V<sub>4</sub>AuInC<sub>2</sub> (space group P-6m2), 197Au Mössbauer spectrum / r²SCAN / Au quadrupole splitting: -2.47 mm/s / V<sub>zz</sub>(Au): -23.2 ×10²¹ V/m² / η<sub>Q</sub>(Au): 0.00
Ag2HgGeTe3Se (space group Cm) / r2SCAN+rVV10 / 298 K rms displacement ⟨u_c²⟩^(1/2) of selenium atoms: 0.134 Å
La<sub>2</sub>Pd<sub>4</sub>AuGa<sub>3</sub> (space group P-4m2) / r²SCAN / Au quadrupolar coupling constant C<sub>Q</sub> (absolute value): 30.5 MHz / highest zero-field quadrupole resonance frequency of the Au nuclei: 15.3 MHz
ZrNiSn half-Heusler, r2SCAN-optimized structure / G0W0 from r2SCAN, plus r2SCAN's shift by spin-orbit coupling / calculated electronic band gap: 0.71 eV [measured: band gap 0.45 eV (half-Heusler, single crystal, optical reflectivity with Kramers-Kronig analysis)]
InGaP<sub>2</sub>(001) covered by Lu / r²SCAN / interfacial energy: -3.40 J/m^2
LaYSc<sub>4</sub> (space group Cmcm) / r²SCAN / η<sub>Q</sub>(La): 0.07
Ca6NiAs2 (space group P-62m) / r2SCAN+rVV10 / η<sub>Q</sub>(Ni): 0.11 / η<sub>Q</sub>(As): 0.04
Ni<sub>3</sub>PdPt<sub>3</sub> (space group R-3) / r2SCAN + spin-orbit coupling / orbital moment of Ni for c-axis magnetisation: 0.023 μB / orbital moment of Pd for c-axis magnetisation: 0.008 μB / orbital moment of Pt for c-axis magnetisation: 0.095 μB / Ni orbital magnetic moment (spin quantization axis along a): 0.040 μB / Pd orbital magnetic moment (spin quantization axis along a): 0.010 μB / Pt orbital magnetic moment (spin quantization axis along a): 0.093 μB